Simulation summary

compound & space group & functional & result & lab value \\
\hline
InNHF & P21 & HSE06+D3 & calculated smallest valence-to-conduction band separation at the same k-point 2.76 eV; calculated E_gap with SO coupling 2.76 eV; ρ_calc 5.63 g/cm^3; energy relative to the most stable decomposition products 39 meV/atom & - \\
potassium bismuth oxide (KBiO₂) & C2/c & r2SCAN & average volume per atom 19.1 A^3/atom & volume 18.92 Å³/atom (diffraction) \\
GeB31CN31 & R3m & HSE06 & calculated band gap Eg 5.23 eV & - \\
potassium hafnium titanium nitride (KHfTi₂N₄) & R3m & r2SCAN & average volume per atom 11.9 A^3/atom & - \\
Zr₂N₂Te & C2/c & r2SCAN & K0 74 GPa & - \\
platinum aluminum fluoride (PtAlF₇) & P2₁/c & r2SCAN+rVV10 & magnetization M 0.00 Bohr magnetons per atom & - \\
lithium calcium vanadium oxide (LiCa₇V₄O₁₂) & P3m1 & HSE06 & magnetization M 0.04 Bohr magnetons per atom & - \\
lanthanum palladium antimonide (LaPd₅Sb) & R3̄ & r2SCAN & K0 132 GPa & - \\